{"formula": "cubic diamond (C)", "case": "at 12 GPa", "xc": "LCBOP (force field)", "volume [Å³/atom]": 5.5, "lab value": "C (Fd-3m) at ambient pressure: volume = 5.67 Å³/atom (323 K, diffraction)"}
{"formula": "YP", "sg": "Fm-3m", "xc": "DFT-PBEsol", "volume [Å³/atom]": 22.0, "lab value": "volume = 22.57 Å³/atom (diffraction)"}
{"formula": "K4ZnAs2", "sg": "R-3m", "case": "at 1.5 GPa", "xc": "DFT-PBEsol", "volume [Å³/atom]": 32.7, "lab value": "K4ZnAs2 (R-3m) at ambient pressure: volume = 36.67 Å³/atom (293 K, diffraction)"}
{"formula": "cubic AlP", "case": "-0.5% (001) biaxial strain", "xc": "revPBE+D3", "volume [Å³/atom]": 20.3}
{"formula": "B2 YAu", "sg": "Pm-3m", "xc": "DFT-r2SCAN", "volume [Å³/atom]": 23.0, "lab value": "volume = 22.54 Å³/atom (diffraction)"}
{"formula": "BaMg2Sb2", "sg": "C2/m", "xc": "PET-OMAD-S (machine-learned potential)", "volume [Å³/atom]": 31.6, "lab value": "BaMg2Sb2 (P-3m1): volume = 31.92 Å³/atom (diffraction)"}
{"formula": "TaRu2Al", "sg": "P4/mmm", "xc": "DFT-r2SCAN", "volume [Å³/atom]": 14.5}
{"formula": "hexagonal VB2", "xc": "DFT-PBE", "volume [Å³/atom]": 7.9, "lab value": "volume = 7.82 Å³/atom (diffraction)"}
{"formula": "ordered In0.5Al0.5N", "sg": "R3m", "case": "+1.5% (0001) biaxial strain", "xc": "PET-OMAD-S+D3(BJ) (machine-learned potential)", "volume [Å³/atom]": 12.9}
{"formula": "xenotime-type LuPO4", "case": "at 6 GPa", "xc": "PET-OMAD-S (machine-learned potential)", "volume [Å³/atom]": 11.1, "lab value": "LuPO4 (I41/amd) at ambient pressure: volume = 11.45 Å³/atom (diffraction)"}
{"formula": "wurtzite ZnS", "sg": "P63mc", "case": "+0.75% biaxial strain in the (0001) plane", "xc": "DFT (LDA)", "volume [Å³/atom]": 18.9, "lab value": "unstrained ZnS (P63mc): volume = 19.81 Å³/atom (diffraction)"}
{"formula": "RbO3Br", "sg": "R3m", "xc": "optB88-vdW", "volume [Å³/atom]": 17.8}
{"formula": "LiAuSn", "sg": "P6_3/mmc", "xc": "MACE-MPA-0 (machine-learned potential)", "volume [Å³/atom]": 19.6, "lab value": "volume = 19.01 Å³/atom (diffraction)"}
{"formula": "AlBN2", "sg": "R3m", "case": "+1.5% (0001) biaxial strain", "xc": "MS2", "volume [Å³/atom]": 8.3}
{"formula": "rock-salt LuS", "xc": "PET-OMAD-S (machine-learned potential)", "volume [Å³/atom]": 18.8, "lab value": "volume = 19.21 Å³/atom (diffraction)"}
{"formula": "TaNbC", "sg": "P3m1", "xc": "rVV10", "volume [Å³/atom]": 14.4}
{"formula": "TaN", "sg": "P6_3/mmc", "xc": "DFT-PBEsol", "volume [Å³/atom]": 10.5, "lab value": "volume = 9.89 Å³/atom (diffraction)"}
{"formula": "zinc-blende GaAs", "sg": "F-43m", "case": "at 2 GPa", "xc": "DFT-r2SCAN", "volume [Å³/atom]": 22.2, "lab value": "GaAs (F-43m) at ambient pressure: volume = 22.59 Å³/atom (diffraction)"}
{"formula": "L12 Pt3Zn", "sg": "Pm-3m", "xc": "DFT-r2SCAN", "volume [Å³/atom]": 14.8, "lab value": "volume = 14.75 Å³/atom (diffraction)"}
{"formula": "body-centered cubic Nb", "case": "at 6 GPa", "xc": "GFN1-xTB (tight binding)", "volume [Å³/atom]": 18.1, "lab value": "Nb (Im-3m) at ambient pressure: volume = 17.98 Å³/atom (diffraction)"}
{"formula": "MgCd2Se3", "sg": "P3m1", "xc": "DFT-PBEsol", "volume [Å³/atom]": 27.5}
{"formula": "zinc-blende InP", "case": "under uniaxial strain of -1.5% in the [111] direction", "xc": "Vashishta (force field)", "volume [Å³/atom]": 25.1, "lab value": "unstrained InP (F-43m): volume = 25.27 Å³/atom (diffraction)"}
{"formula": "NbP", "sg": "P-6m2", "xc": "SevenNet-l3i5 (machine-learned potential)", "volume [Å³/atom]": 16.1}
{"formula": "BaMg2As2", "sg": "C2/m", "xc": "DFT-PBEsol", "volume [Å³/atom]": 26.4}